First-principles data

Compound & Space group & System & Theory & Remark & Electron band mass [m_0] & experiment \\
\hline
BaLaBiCl8 & C2 & +2% uniaxial strain along [010] & vdW-DF-C09 & doubtful & 1.14 & - \\
ZrTi3O8 & P1 & +1% biaxial strain in the (001) plane, other dimensions held & GFN1-xTB (tight binding) & doubtful: it relaxed to a cell whose proportions differ from the given one's by over 8% & 8.55 & - \\
Se & P3121, #152 & - & PBE+D3(BJ) & - & 0.10 & - \\
Sc4In3YN8 & Pm, #6 & +1.6% biaxial strain in the (001) plane & DFT (PBEsol) & - & 0.42 & - \\
Cd3ZnS2Se2 & Cmm2 & - & DFT (PBEsol) & - & 0.09 & - \\
ordered Sn0.25Ge0.25Si0.5O2 & Immm, #71 & at 3 GPa & mBJ & - & 0.37 & - \\
ordered Sn0.75Si0.25C & P-43m, #215 & +1.6% biaxial strain in the (001) plane & PBE+D3 & - & 0.41 & - \\
Ag2ZrWS6 & R3, #146 & - & rev-vdW-DF2 & doubtful: the gap is so narrow that the bands may be inverted & 0.50 & - \\
YInAlN3 & P3m1, #156 & - & LDA (VWN) & - & 0.42 & - \\
ordered In0.5Al0.5N & P3m1, #156 & +3% uniaxial strain along [0001], other dimensions held & DFT-LDA & - & 0.12 & - \\
CdScInO4 & R3m & +1.5% uniaxial strain along [0001] & RPBE & - & 0.25 & - \\
Sc2YGa2N5 & R3m, #160 & - & r2SCAN meta-GGA & - & 0.45 & - \\
chalcopyrite NaPN2 & I-42d, #122 & -0.8% biaxial strain in the (001) plane & GLLB-SC & - & 0.87 & - \\
Rb2FBr & P4/mbm, #127 & +1% uniaxial strain along [100], other dimensions held & DFT (PBE) & - & 0.42 & - \\
ordered In0.5GaAl0.5O3 & R3, #146 & - & DFT-LDA & - & 0.25 & - \\
LaZnPO & P4/nmm, #129 & +1% biaxial strain in the (100) plane & PW91 & - & 0.25 & - \\
Sc2Se3 & Pnma, #62 & -2% biaxial strain in the (100) plane & r2SCAN meta-GGA & - & 0.50 & - \\
ScLuAl2O6 & P21/c, #14 & - & r2SCAN meta-GGA & - & 0.55 & - \\
CaSeO4 & F-43m, #216 & - & revPBE+D3(BJ) & - & 0.42 & - \\
ordered ScIn0.5Ga0.5O3 & P-6m2, #187 & - & DFT (PBEsol) & - & 0.39 & - \\
Cu2ScAlO4 & C2/m, #12 & -0.5% uniaxial strain along [010] & DFT (PBEsol) & - & 0.67 & - \\
In8Te4Se3S & - & sheet, +1.5% biaxial strain in its plane & DFT (PBEsol) & - & 0.18 & - \\
AlB3N4 & Imm2 & at 0.5 GPa & GFN1-xTB (tight binding) & doubtful: it relaxed to a cell whose proportions differ from the given one's by over 8% & 1.35 & - \\
ordered Sc0.8In0.2N & Immm, #71 & - & DFT (PBEsol) & doubtful: the differences between the cells may be largely numerical noise or rounding & 0.29 & - \\
ordered Sn0.5Ge0.5Bi2S4 & C2/m, #12 & - & GLLB-SC & - & 0.26 & - \\
ordered InSe0.5S0.5 & Pm, #6 & -2.4% biaxial strain in the (001) plane & DFT-LDA & - & 0.11 & - \\
In2AlP2As & P3m1, #156 & - & PBEsol+D3(BJ) & - & 0.08 & - \\
BaPbHf2O6 & P4/mmm, #123 & - & vdW-DF & - & 0.68 & - \\
Al3PAs2 & Cm, #8 & - & DFT (PBE) & doubtful & 0.32 & - \\
ordered In0.5Ga0.5P & Cm, #8 & +1.5% uniaxial strain along [100] & DFT (PBE) & - & 0.07 & In0.5Ga0.5P (alloy, F-43m): electron mass = 0.092 m_e (film, optically detected cyclotron resonance) \\
orthorhombic MgSiN2 & Pna21, #33 & +0.5% biaxial strain in the (010) plane & DFT (PBE) & - & 0.35 & - \\
ordered Ge0.625Si0.375 & R3m, #160 & - & DFT-LDA & doubtful: the gap is so narrow that the bands may be inverted & 0.30 & - \\